According to r2SCAN+rVV10, Sn₂BaH [P3m1] has a net spin moment of 0.00 μB/atom.

According to r2SCAN+rVV10, Ta₂PbO₆ [Amm2] has a ΔE_f of -2.77 eV per atom.

Measurements on CaSiN2 (Pbca) find an optical gap of 4.5 eV (at an unstated temperature, by diffuse reflectance). According to r2SCAN, CaSiN₂ [Pna2₁] has a calculated E_g (direct) of 3.96 eV.

At the r2SCAN+rVV10 level, Rb₂CsBN₂ [I4/mmm] shows an atomic volume of 22.7 Å³/atom.

At the PBE level, the (0001) facet of Pt₆Li₂Cs [P6̄2m] shows a surface energy σ of 0.31 J/m^2.

According to PBE, Co₃Si [Pm3̄m] has a maximum magnetic moment on an individual atom of 0.44 Bohr magnetons, a magnetisation μ_0M of 0.36 T, a Fermi-level spin polarization magnitude of 47 % and a magnetic energy difference ΔE = E_other − E_FM (lowest-energy other order) of 5 meV per magnetic atom.

According to r2SCAN+rVV10, Cu₂SrGeSe₄ [Ama2] has a ΔE_f of -0.81 eV per atom.

At the r2SCAN+rVV10 level, NiZnF₆ [P3̄1c] shows a crystallographic density D_x of 4.04 g/cm^3, an energy above the lowest-energy combination of other phases of 52 meV atom⁻¹ and a cohesive energy of 3.52 eV per atom.

At the r2SCAN level, Mg3TeO6 [R3] shows a bulk modulus B_0 of 151 GPa.

At the effective-mass theory with HSE06 parameters level, +0.6%-strained InP with Cd doping of 1×10¹⁵ cm⁻³ shows a root-mean-square radius of 2.55 nm.

According to r2SCAN, AlRh₃BaP₂ [P4/nmm] has a ΔE_f of -1.08 eV per atom.

At the VASP (PBE+U) level, the beryllium defect in AlN shows an energy of the defect level above the VB edge of 1.078 eV, a h⁺ capture barrier of 0.0676 eV, a decimal logarithm of the coefficient of hole capture of -5.03 cm³/s and a DLTS peak temperature T_m of 437 K.

At the PBEsol against the same mixture level, Zr₃YN₅ [Cm] (compare: mixture) shows a formation energy with respect to competing phases (PBEsol) of 55 meV atom⁻¹.

According to r2SCAN, CaCu2 [Imma] has an atomic volume of 18.2 Å³/atom.

At the mBJ level, Bi₂SrO₆ [P3̄1m] shows a calculated minimum direct gap minus fundamental gap with the modified Becke–Johnson potential of 0.09 eV.

According to r2SCAN, ErRuSi [P4/nmm] has a ΔE_f of -0.90 eV per atom.

At the r2SCAN level, SnTiO₃ [R3̄c] shows a ΔE_f of -2.36 eV per atom.

As measured, ZrCl4 (P2/c) has a volume of 27.82 Å³/atom (diffraction). According to r2SCAN+rVV10, ZrCl₄ [Pca2₁] has an atomic volume of 27.1 Å³/atom.

According to VASP (PBEsol with hybrid band edges), zinc-doped AlSb containing 30 mol% GaSb, with a dopant concentration of 10^20.35 cm⁻³, after growth in 10^−3 bar of hydrogen at 575 °C and anion share 1 followed by annealing at 350 °C has a decimal logarithm of the hole number density per cubic centimetre of 20.12, an acceptor ionisation energy of 0.0267 eV, a log10 of the compensating charge concentration in cm⁻³ of 19.53 and a solute supersaturation Δμ of 0.125 eV.

At the r2SCAN level, ReMnRh2 [P4/mmm] shows a crystallographic density D_x of 13.23 g/cm^3, an energy above the lowest-energy combination of other phases of 30 meV atom⁻¹, a cohesive energy of 5.70 eV per atom and a D(E_F) of 0.55 per eV per atom.

At the r2SCAN level, Ir₃La₂Ge [R3̄m] shows a net spin moment of 0.00 μB/atom.

At the r2SCAN level, the (111) facet of AuCaLi [F4̄3m] shows a surface energy σ of 0.51 J/m^2.

At the r2SCAN level, BeZnS₂ [Pmc2₁] shows an atomic volume of 16.9 Å³/atom.

At the a learned potential, on slabs that it relaxed and DFT didn't level, GaTi₃C₂ MAX phase shows a Wulff-averaged surface energy from slabs optimized by a machine learning interatomic potential without DFT relaxation of 2.79 J/m^2, a percentage area of the dominant form in the equilibrium habit, from slabs optimised with a machine-learned interatomic potential and not DFT of 33 %, an equilibrium crystal shape (ECS) flatness (slabs relaxed by ML potential, not DFT) of 1.1, a Wulff shape elongation (MLIP-relaxed slabs, no DFT relaxation) of 1 and a sphericity of the equilibrium crystal shape from slabs relaxed with a machine-learning potential rather than DFT of 0.93.

At the r2SCAN level, the He interstitial in AlTi₂Zr [Cmcm] shows a binding energy of a single interstitial He atom of -2.87 eV, a relaxation volume of one He interstitial of 9.4 Å^3 and a change in total magnetic moment of the cell on adding one He atom of 0.36 Bohr magnetons.

At the r2SCAN level, Ir₂PaSi₂ [I4/mmm] shows an atomic volume of 16.3 Å³/atom.

At the r2SCAN+rVV10 level, ThB [Fm3̄m] shows an atomic volume of 20.8 Å³/atom.

At the r2SCAN+rVV10 level, the (001) facet of RuThTe [P4/nmm] shows a WF of 5.20 eV.

According to our DFT code (LDA), ZrN on 2.3 nm HfO2 and 0.7 nm SiO2, cap plane with 2 Al, oxygen plane with 3 vacant, contact plane with 4 vacant, second plane with 4 O has a threshold voltage of -0.503 V, a log₁₀ J_g of -2.25 A/cm², an effective metal work function of 3.71 eV and a work per unit area to separate the interface into two free surfaces of 6.28 J/m^2.

According to r2SCAN, interstitial Na in Mo₄GdNa₅O₁₆ [I4₁/a] has a binding energy of a single interstitial Na atom of -0.18 eV, a relaxation volume of one Na interstitial of 8.0 Å^3, a single-Na insertion potential of -0.18 V, a change in total magnetic moment of the cell on adding one Na atom of 1 Bohr magnetons and an initial Na insertion voltage of -0.18 V.

According to VASP (PBEsol, Makov-Payne), the Sn dopant in Al₁₅Ga₃₃N₄₈ under an applied strain of +2% has a depth of the (+1/−1) charge-state transition level of -0.739 eV and a correlation energy U of the defect center of 1.55 eV.

According to PBEsol, hydrogen on the Si(111) surface strained by +2% (remark: counted from the hydrogen-terminated face) has an induced surface stress of 0.000 N/m.